First-principles data

Compound & Symmetry & Method & Remark & Calculated minimum direct energy gap [eV] & observed \\
\hline
MgZn$_2$O$_3$ & Pmm2 & r²SCAN0 & - & 4.091 & MgZn2O3 (alloy, P63mc): band gap = 3.99 eV (film, optical transmission) \\
Ca$_2$C & Fm-3m & LDA & doubtful: the gap is so narrow that the bands may be crossed or inverted & 0.090 & - \\